Computed values

cubic AgBaBiCa (F$\bar{4}$3m) by MACE-MPA-0 (machine-learned potential) (remark: without LO-TO splitting) → highest Γ-point phonon frequency 116 1/cm
hexagonal diamond Si (P63/mmc) by QSGW → calculated band gap 1.04 eV; vs measured: band gap = 1.2 eV (4-layer polytype, optical transmission)
orthorhombic CdMg$_{3}$O$_{4}$ (Cmmm) by LC-ωPBE → calculated band gap 9.53 eV
tetragonal Al$_{2}$BGaN$_{4}$ (I$\bar{4}$2m), under 3 GPa by HSE06+BSE → real part of the complex refractive index at 589 nm with excitonic effects 2.287
MoTa3Nb2C3 (P3m1) by PET-OMat-S (machine-learned potential) → B$_{0}$ 232 GPa
tetragonal As$_{2}$CaSi (I$\bar{4}$2d) by PBEsol (remark: doubtful: the cell is unstable against strain in DFT) → c$_{11}$ 123.9 GPa, c$_{12}$ 49.69 GPa, c$_{13}$ 35.28 GPa, c$_{33}$ 41.08 GPa, c$_{44}$ 15.73 GPa
SnCdSe2 (Pmmn) by LDA → mean atomic volume 26.7 Å^3/atom
monoclinic ClHPbSe (C2/m), under biaxial strain of -1.5% in the (001) plane by HSE06 → calculated smallest direct gap 2.540 eV